Computed values

formula	symmetry	system	experiment	functional	result
monoclinic Nb3SnS8	Cm	-	-	rev-vdW-DF2	lattice constant a 5.882 Å; lattice constant b 3.396 Å; lattice constant c 24.13 Å; density 4.519 g/cm³; mean distance to the nearest neighbour 2.509 Å; mean distance from Sn to its 6 nearest neighbours 2.564 Å
Sr3V2O8	R-3m	Ta substituting for V, 1 in 4	-	r2SCAN	lattice constant a 5.705 Å; lattice constant c 20.15 Å; mean distance from the doped site to its 4 nearest neighbours 1.842 Å; change in volume per atom 3.041 %
BaPbO3	Imma	Se substituting for O (5-fold site), 1 in 18	-	r2SCAN	lattice constant a 6.055 Å; lattice constant b 8.896 Å; lattice constant c 6.175 Å; mean distance from the doped site to its 2 nearest neighbours 2.553 Å; change in volume per atom 5.358 %
chalcopyrite-type zinc silicon phosphide	-	In(Si), site fraction 1/8	-	r2SCAN	lattice constant a 5.384 Å; lattice constant c 10.67 Å; mean distance from the doped site to its 4 nearest neighbours 2.495 Å; change in volume per atom 2.194 %
monoclinic Hf3TiSe6Te2	P2/m	I(Te), site fraction 1/4	-	r2SCAN+D3(BJ)	lattice constant a 6.491 Å; lattice constant b 3.747 Å; lattice constant c 12.72 Å; mean distance from the doped site to its 3 nearest neighbours 2.938 Å; change in volume per atom -0.010 %
orthorhombic CsUAuTe3	Cmcm	-	-	PBEsol	lattice constant a 4.319 Å; lattice constant b 16.91 Å; lattice constant c 11.14 Å; density 7.761 g/cm³; mean distance to the nearest neighbour 2.953 Å; shortest distance between two atoms 2.722 Å
tetragonal In2GaAlN4	P-42m	Sn(Ga), site fraction 1/4	-	r2SCAN	lattice constant a 4.723 Å; lattice constant c 4.803 Å; mean distance from the doped site to its 4 nearest neighbours 2.099 Å; change in volume per atom 2.481 %
hexagonal PdAg3	P63/mmc	Zn(Ag), site fraction 1/18	-	r2SCAN	lattice constant a 5.696 Å; lattice constant c 4.680 Å; mean distance from the doped site to its 12 nearest neighbours 2.828 Å; change in volume per atom -0.719 %
tetragonal MgLaGa2Al	I-4m2	-	-	r2SCAN	lattice constant a 4.358 Å; lattice constant c 11.26 Å
monoclinic Pb3SSeTe	P21/m	P(Se), site fraction 1/4	-	r2SCAN	lattice constant a 8.653 Å; lattice constant b 4.366 Å; lattice constant c 10.89 Å; mean distance from the doped site to its 4 nearest neighbours 2.778 Å; change in volume per atom -2.173 %
BaAuZn2Ga	Fmm2	-	-	r2SCAN	lattice constant a 6.414 Å; lattice constant b 6.534 Å; lattice constant c 10.60 Å; density 7.993 g/cm³; mean distance to the nearest neighbour 2.782 Å; mean distance from Ba to its 18 nearest neighbours 3.554 Å
LaNi2Al3	P6/mmm	-	-	r2SCAN	lattice constant a 5.376 Å; lattice constant c 4.033 Å
CaY2SnO6	R3	Sc substituting for Ca, 1 in 4	-	r2SCAN	lattice constant a 5.677 Å; lattice constant c 14.82 Å; mean distance from the doped site to its 6 nearest neighbours 2.177 Å; change in volume per atom -0.696 %
tetragonal MnHgC4N4S4	I-4	As(S), site fraction 1/8	-	r2SCAN	lattice constant a 11.36 Å; lattice constant c 4.549 Å; mean distance from the doped site to its nearest neighbour 1.882 Å; change in volume per atom 2.997 %
orthorhombic AgNCO	Cmcm	-	a = 3.88, b = 10.752, c = 5.804 Å (crystal structure redetermination, on the paper's own axes)	r2SCAN+rVV10	lattice constant a 3.564 Å; lattice constant b 10.99 Å; lattice constant c 5.843 Å
monoclinic Sr2ZnTeO6	C2/m	N(O) (5-fold site), site fraction 1/24	-	r2SCAN	lattice constant a 9.715 Å; lattice constant b 5.617 Å; lattice constant c 5.693 Å; mean distance from the doped site to its 2 nearest neighbours 2.010 Å; change in volume per atom 0.571 %